First-principles data

Compound, Space group, Case, Method, Remark, Result, observed
fluorite-type strontium dichloride, -, +2% biaxial strain in the (001) plane, DFT (PBE), -, "hole mass (harmonic mean over directions) 1.101 m_e; energy relative to the unstrained cell 5.258 meV/atom; mean in-plane stress, positive in tension 1.407 GPa", -
Au₂B₃, "P6₃/mmc, #194", -, DFT (PBE), -, volume 12.2 Å³/atom, -
NiMn, "R-3m, #166", -, DFT (PBE), -, density of states within about 0.2 eV of the Fermi level 1.734 states/eV per atom; mean Fermi velocity 2.679 10⁵ m/s; spin polarisation near the Fermi level 2.62 %, -
Mn₃CuIn₁₀, "P6₃/mmc, #194", -, DFT (PBE), -, lattice constant a 8.955 Å; lattice constant c 8.730 Å, -
PdNiGe₂, "P2₁/m, #11", -, DFT (PBE), -, lattice constant a 5.606 Å; lattice constant b 3.557 Å; lattice constant c 6.099 Å; density 8.475 g/cm³; mean distance to the nearest neighbour 2.420 Å; β of the conventional cell 90.28 °, -
TaWSe2Te2, P3m1, +1% biaxial strain in the (0001) plane, rev-vdW-DF2, -, strain normal to the (0001) plane -0.394 %, -
NiCo2S4, Fd-3m, -1.5% uniaxial strain along [001], PET-OMat-S (machine-learned potential), -, "energy relative to the unstrained cell 1.301 meV/atom; uniaxial stress, positive in tension -1.865 GPa", -
MnP-type platinum monogermanide, -, +2.25% shear strain between [001] and [010], SevenNet-l3i5 (machine-learned potential), -, energy relative to the unstrained cell 0.666 meV/atom; shear stress 0.551 GPa, -
ordered GeHf₀.₅Ti₀.₅O₃, "I4mm, #107", -, WC, doubtful: it includes the strain energy of another functional's geometry, energy of formation -2.26 eV/atom, -
ordered Zr₀.₅Ti₀.₅O₂, "P2₁2₁2, #18", -1% biaxial strain in the (010) plane, DFT (PBE), -, volume 11.5 Å³/atom, -
InGa3O6, Cm, at 1.5 GPa, DFT (PBEsol), -, lattice constant a 11.27 Å; lattice constant b 3.095 Å; lattice constant c 6.489 Å; density 6.400 g/cm³; mean distance to the nearest neighbour 1.914 Å; shortest distance from Ga to its first shell of neighbours 1.805 Å, -
c-boron nitride, -, at 1.5 GPa, MS2, -, volume 5.8 Å³/atom, BN (F-43m) at ambient pressure: volume = 5.91 Å³/atom (diffraction)
MgCdZn2O4, P3m1, +1.5% uniaxial strain along [11-20], SevenNet-0+D3(BJ) (machine-learned potential), -, volume 13.2 Å³/atom, -
wurtzite CuCl, P63mc, -1.5% biaxial strain in the (0001) plane, DFT-LDA, -, lowest optical phonon at the zone centre (negative if imaginary) 34.57 cm⁻¹, -
Ru₆MoSi₆, "P6/mmm, #191", -, r2SCAN+rVV10, -, energy of formation -0.24 eV/atom, -
MgCdGa4O8, F-43m, +1% biaxial strain in the (001) plane, GFN1-xTB (tight binding), -, "energy relative to the unstrained cell 0.569 meV/atom; mean in-plane stress, positive in tension 0.809 GPa", -
ordered Mg₀.₅Cd₀.₅CoO₂, "P3m1, #156", -, PET-OMat-S (machine-learned potential), not the ground state; without LO-TO splitting, top optical phonon 573 cm-1, -
YLuO₃, "P3m1, #156", -, MS2, doubtful: it includes the strain energy of another functional's geometry, energy of formation -3.57 eV/atom, -
ordered Al₀.₂₅In₀.₇₅N, "Pm-3m, #221", on the lattice of ScIn3N4, DFT (PBE), -, longitudinal speed of sound in a polycrystal 6.040 km/s; transverse speed of sound in a polycrystal 3.567 km/s; elastic Debye temperature 504.1 K, -
ordered GaP₀.₁₂₅As₀.₇₅Sb₀.₁₂₅, "Pmm2, #25", on the lattice of In8PAs6Sb, PBE+D3(BJ), -, calculated band gap 0.00 eV, -
La₂FeAlO₆, "C2/m, #12", -, optB88-vdW, -, largest spin moment on one atom 3.951 μB, -
Ni₄AgCoSn₂, "R3m, #160", -, PET-OMat-S (machine-learned potential), -, energy of formation 0.04 eV/atom, -
GeSiO4, Imm2, -, DFT (PBE), doubtful: it includes the strain energy of another functional's geometry, energy relative to the P-421m order 4.564 meV/atom, -
Ba₂SrZr₃O₉, "Cmmm, #65", -, DFT (PBEsol), doubtful, hole mass (harmonic mean over directions) 1.199 m_e, -
rock-salt PbSe, Fm-3m, -, DFT (PBEsol), -, Poisson's ratio (Hill average) 0.263; longitudinal speed of sound in a polycrystal 3.362 km/s; transverse speed of sound in a polycrystal 1.907 km/s; elastic Debye temperature 207.1 K, "Poisson's ratio = 0.29 (300 K, ultrasonic pulse-echo), longitudinal speed of sound = 3200 m/s (300 K, ultrasonic pulse-echo), transverse speed of sound = 1750 m/s (300 K, ultrasonic pulse-echo), Debye temperature = 153 K (rock salt, ceramic, calorimetric, low-temperature heat capacity)"
rocksalt zirconium mononitride, "Fm-3m, #225", -, TPSS, -, density of states within about 0.2 eV of the Fermi level 0.336 states/eV per atom; mean Fermi velocity 10.13 10⁵ m/s, -
LiHTaNbO₆, "R3, #146", -, DFT (PBE), -, energy of formation -2.25 eV/atom, -
Ge₃Hf₃N₈, "P-6, #174", -, PET-OMat-S (machine-learned potential), -, bulk modulus 140 GPa, -
Ti5RuAlC3, R3m, +1% uniaxial strain along [0001], MACE-MPA-0 (machine-learned potential), -, volume 12.8 Å³/atom, -
CuPtInPb, F-43m, -, SCAN, -, calculated band gap 0.00 eV, -
Zr₄WC₅, "R-3m, #166", -, DFT (PBEsol), -, lattice constant a 3.249 Å; lattice constant c 39.85 Å; density 8.324 g/cm³; mean distance to the nearest neighbour 2.283 Å, -
HfTi₂VO₈, "Pmmm, #47", -, r2SCAN meta-GGA, doubtful: it includes the strain energy of another functional's geometry, energy of formation -3.19 eV/atom, -